DFT results

According to HSE06, a Te-on-P substitution (site 3 of 3) in orthorhombic In5GaP3As3 (#25) (site fraction 1/6) has a computed widest gap near the Fermi level of 0.586 eV and a computed gap between filled and empty levels of 0.000 eV.
At the BLYP level, an In-on-Pt substitution (next to 3 S and 3 Se) in a sheet of VPt3S4Se4 (site fraction 1/9) shows a computed widest gap near the Fermi level of 0.230 eV and a computed gap between filled and empty levels of 0.230 eV.
At the PBEsol level, rhombohedral Zr3N4 (#166) shows a computed widest gap near the Fermi level of 0.986 eV and a computed gap between filled and empty levels of 0.986 eV. In experiments on Zr3N4 (phase not stated), the band gap is 2.2 eV (approximate value).
At the LDA level, a P-on-S substitution (site 3 of 5) in triclinic Zn7S5Te2 (#1) (site fraction 1/10) shows a computed widest gap near the Fermi level of 1.076 eV and a computed gap between filled and empty levels of 0.000 eV.
According to HSE06, a Lu-on-La substitution in tetragonal BaLa2MnS5 (#140) (site fraction 1/8) (remark: not the ground state) has a computed widest gap near the Fermi level of 1.710 eV, a computed gap between filled and empty levels of 1.710 eV, a net spin moment of the cell of 20 μB and a largest spin moment on one atom of 4.194 μB.
According to HSE06+D3(BJ), triclinic BaBi2F12 (#2) has a computed widest gap near the Fermi level of 5.365 eV and a computed gap between filled and empty levels of 4.888 eV.
According to HSE06, a S-on-O substitution (next to 1 Bi and 2 Mg) in monoclinic MgBi2O4 (#12) (site fraction 1/16) has a computed widest gap near the Fermi level of 2.868 eV and a computed gap between filled and empty levels of 2.868 eV.
According to r2SCAN, a Lu-on-Ti substitution in macedonite (PbTiO3) (site fraction 1/8) has a computed widest gap near the Fermi level of 2.280 eV and a computed gap between filled and empty levels of 0.000 eV.
According to HSE06, a neutral Sb-on-Sc antisite defect (site 1 of 2) in a sheet of Sc2Bi2Sb2Te9 (30-atom host supercell) has a computed widest gap near the Fermi level of 1.432 eV and a computed gap between filled and empty levels of 1.432 eV.
At the GW (G₀W₀@r2SCAN) level, hexagonal W2Se3Te (#187) shows a computed widest gap near the Fermi level of 1.260 eV and a computed gap between filled and empty levels of 1.260 eV.
According to PBEsol, a Mg-on-Ga substitution (next to 3 As and 1 P) in monoclinic In2Ga2PAs3 (#6) (dopant: Mg, 25%) has a computed widest gap near the Fermi level of 0.213 eV and a computed gap between filled and empty levels of 0.000 eV.
At the HISS level, a neutral vacancy on the O sublattice (site 3 of 3) in monoclinic SrVP2O8 (#12) (48-atom host supercell) (remark: doubtful) shows a computed widest gap near the Fermi level of 3.121 eV.
According to HSE06, a neutral Se-on-S antisite defect (site 5 of 6) in rhombohedral HgZn3S3Se (#160) (48-atom host supercell) has a computed widest gap near the Fermi level of 1.396 eV and a computed gap between filled and empty levels of 1.396 eV.
According to HSE06+D3(BJ), a neutral vacancy on the Mg sublattice (site 2 of 2) in monoclinic Mg2Sn3ZnO6 (#6) (24-atom host supercell) has a computed widest gap near the Fermi level of 1.375 eV and a computed gap between filled and empty levels of 1.375 eV.
At the r2SCAN level, tetragonal Pb3O4 (#135) shows a computed widest gap near the Fermi level of 1.526 eV and a computed gap between filled and empty levels of 1.526 eV. Measurements on it find a band gap of 2.25 eV (red lead).
According to LDA, Al2TaNbO8 (Cm) has a computed widest gap near the Fermi level of 3.710 eV and a computed gap between filled and empty levels of 3.710 eV.
At the WC level, a sheet of Hf2PtS3Se3 shows a computed widest gap near the Fermi level of 0.867 eV and a computed gap between filled and empty levels of 0.867 eV.
According to HISS, a W-on-Cr substitution in tetragonal KLiCrO4 (#82) (site fraction 1/4) has a computed widest gap near the Fermi level of 5.499 eV and a computed gap between filled and empty levels of 5.499 eV.
At the r2SCANh level, a Fe-on-In substitution (site 5 of 8) in monoclinic In8PAs7 (#8) (site fraction 1/16) shows a computed widest gap near the Fermi level of 0.643 eV, a computed gap between filled and empty levels of 0.643 eV, a net spin moment of the cell of 5 μB and a largest spin moment on one atom of 3.798 μB.
At the HSE06 level, a neutral Zr vacancy in a sheet of ZrF4 (40-atom cell) shows a computed widest gap near the Fermi level of 4.005 eV, a computed gap between filled and empty levels of 0.514 eV, a net spin moment of the cell of 4 μB and a largest spin moment on one atom of 0.508 μB.
At the r2SCAN level, a neutral vacancy on the Ba sublattice (3-fold site) in hexagonal Ba2Mg2Sb2O (#194) (42-atom host supercell) (remark: doubtful: the moment doesn't fit the electron count, so bands are partly filled on this k-mesh) shows a computed widest gap near the Fermi level of 1.161 eV and a computed gap between filled and empty levels of 0.000 eV.
According to PBEsol, a Sn-on-In substitution (next to 2 As and 2 P) in tetragonal In3Ga2P4As (#119) (site fraction 1/9) (remark: doubtful: it relaxed to a cell whose proportions differ from the given one's by over 8%) has a computed widest gap near the Fermi level of 0.440 eV and a computed gap between filled and empty levels of 0.000 eV.
According to DD-r2SCANH, a Pd-on-Se substitution (site 1 of 2) in γ-InSe (dopant: Pd, 25%) has a computed widest gap near the Fermi level of 0.548 eV and a computed gap between filled and empty levels of 0.548 eV. As measured, undoped InSe (γ, R3m) has a band gap of 1.25 eV (single crystal, 298 K, PL peak energy, exfoliated multilayer flake about 20 nm thick, photoluminescence).
According to r2SCAN, a neutral vacancy on the Sb sublattice in rhombohedral CsK2Cu3Sb2 (#166) (32-atom host supercell) (remark: doubtful: the moment doesn't fit the electron count, so bands are partly filled on this k-mesh) has a computed widest gap near the Fermi level of 0.894 eV and a computed gap between filled and empty levels of 0.000 eV.
At the HISS level, a Te-on-Br substitution in monoclinic WCl3Br (#12) (site fraction 1/6) shows a computed widest gap near the Fermi level of 1.289 eV, a computed gap between filled and empty levels of 1.289 eV and a largest spin moment on one atom of 0.769 μB.
At the HSE06 level, a Si-on-S substitution (site 2 of 3) in orthorhombic Ag3PS4 (#31) (site fraction 1/16) (remark: doubtful) shows a computed widest gap near the Fermi level of 0.632 eV. When undoped Ag3PS4 (Pmn21) is measured, the band gap is 2.43 eV (powder, diffuse reflectance).
According to HSE06, a Mg-on-Sb substitution in orthorhombic Rb2SbF5 (#63) (site fraction 1/4) has a computed widest gap near the Fermi level of 3.354 eV, a computed gap between filled and empty levels of 1.888 eV, a net spin moment of the cell of 1 μB and a largest spin moment on one atom of 0.205 μB.
According to HSE06, tetragonal MgCd6ZnS8 (#111) has a computed widest gap near the Fermi level of 2.513 eV and a computed gap between filled and empty levels of 2.513 eV.
According to r2SCAN, Nb2Co2GaSb (I-42d) has a computed widest gap near the Fermi level of 0.984 eV and a computed gap between filled and empty levels of 0.984 eV.
According to HSE06, a neutral Mg self-interstitial in monoclinic MgCd2HgTe4 (#6) (32-atom host supercell) has a computed widest gap near the Fermi level of 1.079 eV and a computed gap between filled and empty levels of 1.079 eV.
At the r2SCAN level, a Mn-on-Mg substitution in hexagonal MgMoN2 (#194) (dopant: Mn, 25%) shows a computed widest gap near the Fermi level of 0.613 eV and a computed gap between filled and empty levels of 0.613 eV.
According to r2SCAN, a Na-on-La substitution (site 1 of 2) in α-La2W2O9 (site fraction 1/4) has a computed widest gap near the Fermi level of 2.559 eV and a computed gap between filled and empty levels of 0.883 eV.